{"formula": "C₇Si₂Ti₂W₃", "sg": "R3m", "case": "under 3 GPa pressure", "xc": "r2SCAN", "lattice constant a [Å]": 3.182, "lattice constant c [Å]": 57.79, "density [g/cm³]": 7.740, "mean distance to the nearest neighbour [Å]": 1.958, "shortest distance from W to its first shell of neighbours [Å]": 1.978, "longest distance from W to its first shell of neighbours [Å]": 2.082}
{"formula": "C₃H₆N₂S", "sg": "P2₁/c", "case": "under 0.5 GPa pressure", "observed": "C3H6N2S (P21/c) at ambient pressure: volume 9.55 Å³/atom (120 K, diffraction)", "xc": "HSE06+D3(BJ)", "volume [Å³/atom]": 9.0}
{"formula": "Ti5ZnGe2", "sg": "I4/mmm", "xc": "LDA", "remark": "doubtful: it includes the strain energy of another functional's geometry", "energy of formation [eV/atom]": -0.33}
{"formula": "ordered Ta₀.₂₅Nb₀.₇₅Fe₂", "sg": "R3m", "case": "in the ferromagnetic phase", "xc": "mBEEF", "density of states within about 0.4 eV of the Fermi level [states/eV per atom]": 0.973, "spin polarisation near the Fermi level [%]": -8.36, "largest spin moment on one atom [μB]": 2.098}
{"formula": "hcp nickel", "case": "ε_biax = -2% in the (101̄0) plane", "observed": "unstrained Ni (fcc, Fm-3m): saturation moment per atom 0.6 μB", "xc": "PBEsol", "net moment [μB/atom]": 0.59}
{"formula": "ordered K₀.₅Na₀.₅BaBr₃", "sg": "R3", "xc": "TASK", "calculated band gap [eV]": 7.46}
{"formula": "GeGaPSe", "sg": "P3m1", "xc": "PET-OMat-S+D3(BJ) (machine-learned potential)", "lowest optical phonon at the zone centre (negative if imaginary) [cm⁻¹]": 59.27}
{"formula": "AuCeGe", "sg": "P6₃mc", "case": "ε_biax = -2.4% in the (112̄0) plane", "xc": "PBEsol", "remark": "doubtful: the average over energy may be far from the value at the Fermi level itself, and can even change the other way", "density of states within about 0.2 eV of the Fermi level [states/eV per atom]": 2.618}
{"formula": "PdAu2AgIn2", "sg": "R3m", "xc": "PET-OMat-S (machine-learned potential)", "remark": "without LO-TO splitting", "top optical phonon [cm-1]": 145}
{"formula": "AgIn₂NiPd₂", "sg": "P3m1", "case": "ε_biax = +1% in the (112̄0) plane", "xc": "HSE06", "density of states within about 0.2 eV of the Fermi level [states/eV per atom]": 0.331, "energy relative to the unstrained cell [meV/atom]": 1.455, "mean in-plane stress, positive in tension [GPa]": 1.576}
{"formula": "C4H21NO6", "sg": "P21/m", "case": "at 1 GPa", "xc": "HSE06+D3(BJ)", "mean electron mass [m_e]": 0.88}
{"formula": "potassium tantalate", "sg": "Cmmm", "observed": "KTaO3 (Pm-3m): volume 12.69 Å³/atom (298 K, diffraction)", "xc": "HSE06", "volume [Å³/atom]": 13.4}
{"formula": "Sc4PdAg2Ga", "sg": "R-3m", "xc": "LAK", "remark": "doubtful: it includes the strain energy of another functional's geometry", "energy of formation [eV/atom]": -0.42}
{"formula": "ReB3", "sg": "R-3m", "xc": "PET-MAD-S 1.6 (machine-learned potential)", "volume [Å³/atom]": 8.9}
{"formula": "PdPtB", "sg": "P2/m", "xc": "r2SCAN", "lattice constant a [Å]": 4.529, "lattice constant b [Å]": 3.202, "lattice constant c [Å]": 5.342, "density [g/cm³]": 13.40, "mean distance to the nearest neighbour [Å]": 2.121, "β of the conventional cell [°]": 91.94}
{"formula": "KSc2NbO6", "sg": "C2/m", "xc": "r2SCAN", "calculated smallest direct gap [eV]": 3.758}